- FeSe (P4/nmm), +3% uniaxial strain along [110]: DFT-PBE (remark: doubtful) average DOS within approximately ±0.2 eV of the Fermi level 0.726 states/eV per atom, mean Fermi velocity ⟨vF⟩ 2.465 10⁵ m/s
- InAlO3 (R3c), +2% biaxial strain in the (0001) plane: DFT-PBEsol mean atomic volume 10.5 Å³ per atom
- Mo4SSe7 (Pm), -3% (001) biaxial strain: GFN1-xTB (tight binding) (remark: doubtful: it relaxed to a cell whose proportions differ from the given one's by over 8%) directionally averaged hole effective mass (harmonic mean) 1.641 m0, energy relative to the unstrained structure 18.38 meV atom⁻¹, mean in-plane stress σ∥ (positive = tensile) -5.170 GPa
- ErSbO4 (I-4m2): PET-OMat-S (machine-learned potential) (remark: without LO-TO splitting) highest phonon wavenumber at q = 0 (without LO–TO splitting) 665 cm^-1
- Al4P2BiSb (Pmm2), +2.4% axial strain along [010] at fixed cross-section: MACE-MPA-0 (machine-learned potential) (remark: without LO-TO splitting) highest phonon wavenumber at q = 0 (without LO–TO splitting) 346 cm^-1
- tungsten titanium carbide (WTi3C4) (R-3m), +0.8% (10-10) biaxial strain: revPBE average DOS within approximately ±0.2 eV of the Fermi level 0.264 states/eV per atom
- Al2Ga2P3As (Pm), at 2 GPa: GLLB-SC directionally averaged hole effective mass (harmonic mean) 0.357 m0
- LiPd3 intermetallic (Pm-3m): DFT-r2SCAN calculated E_gap 0.00 eV
- VPBr, 2D sheet, in-plane εxx = εyy = +1%: DFT-PBE (remark: doubtful) net spin moment 0.11 μB/atom
- TiMoRe2 intermetallic (Fm-3m), -3% biaxial strain parallel to (110), zero out-of-plane strain: SCAN average DOS within approximately ±0.2 eV of the Fermi level 0.300 states/eV per atom, mean Fermi velocity ⟨vF⟩ 4.486 10⁵ m/s, energy relative to the unstrained structure 66.69 meV atom⁻¹, mean in-plane stress σ∥ (positive = tensile) -25.20 GPa
- hafnium platinum silicide (HfPtSi2) (Pmma): rSCAN average DOS within approximately ±0.2 eV of the Fermi level 0.474 states/eV per atom
- Pt2SiGe (Pmc21), +1.5% axial strain along [100] at fixed cross-section: DFT-PBEsol calculated E_gap 0.00 eV
- Be12Hf intermetallic (I4/mmm): DFT-PBE average DOS within approximately ±0.4 eV of the Fermi level 0.192 states/eV per atom
- CsO3Cl (Pmn21), +1.5% (100) biaxial strain: DFT-PBE a-axis length 6.483 Å, b 4.780 Å, unit cell dimension c 7.003 Å, mass density 3.311 g/cm³, average nearest-neighbor distance 1.869 Å, shortest Cl–neighbor distance in the first coordination shell 1.510 Å [observed: unstrained CsO3Cl (hexagonal, R3m): density 3.57 g/cm³ (298 K)]
- potassium lanthanum yttrium telluride (K2LaYTe4) (C2/m): DFT-PBE mean atomic volume 38.0 Å³ per atom
- Pd2GeSi (Pmn21): MS2 (remark: doubtful: it includes the strain energy of another functional's geometry) formation energy from the elements -0.49 eV/atom
- LiI (Fm-3m): DFT-PBEsol mean atomic volume 25.7 Å³ per atom [observed: volume 27.00 Å³/atom (diffraction)]
- CoPdCu intermetallic (P-3m1): DFT-PBE average DOS within approximately ±0.2 eV of the Fermi level 0.918 states/eV per atom, spin polarization near the Fermi level -61.52 %, largest single-site spin moment (m_max) 1.769 μB
- CoIr intermetallic (P63/mmc): SevenNet-0 (machine-learned potential) (remark: not the ground state) mean atomic volume 12.7 Å³ per atom
- ScGe2SbSe5 (P3m1): DFT (LDA) electron effective mass 0.58 m0
- strontium zirconium ruthenium oxide (Sr2ZrRuO6) (I4/m), P = 1.5 GPa: DFT-r2SCAN net spin moment 0.20 μB/atom
- Ti3Sn intermetallic (Pm-3m), +1.5% axial strain along [001] at fixed cross-section: SCAN calculated E_gap 0.00 eV
- Bi2Sb4Te9 (P-3m1), -3% (0001) biaxial strain: r²SCAN+D3(BJ) mean atomic volume 32.5 Å³ per atom
- InGa3TeSe3 (P3m1), -1.6% (0001) biaxial strain: PBE0@PBE calculated Eg^dir 2.034 eV
- NaCrAs2O7 (P21): PBE+U net spin moment 0.27 μB/atom
- SiGe (P63/mmc): AM05 formation energy from the elements 0.28 eV/atom
- MoReSe3Te (P3m1), at 6 GPa: r²SCAN+D3(BJ) net spin moment 0.15 μB/atom
- vanadium tungsten carbide (VWC2) (P-6m2): rSCAN average DOS within approximately ±0.2 eV of the Fermi level 0.508 states/eV per atom, mean Fermi velocity ⟨vF⟩ 4.779 10⁵ m/s
- iron cobalt indium germanide (Fe2Co4InGe) (R-3m): DFT-r2SCAN net spin moment 1.38 μB/atom
- WSSe (P-3m1): MACE-MPA-0+D3(BJ) (machine-learned potential) mean atomic volume 19.3 Å³ per atom
- K2Hg3Si2S8 (C2): DFT-PBEsol mass density 4.388 g/cm³, average nearest-neighbor distance 2.326 Å, a-axis length 9.523 Å, b 8.263 Å, unit cell dimension c 9.578 Å, ∠(a, c) of the conventional cell 94.60 deg
- Cs3BrI2 (C2/m): DFT-PBEsol formation energy from the elements -1.78 eV/atom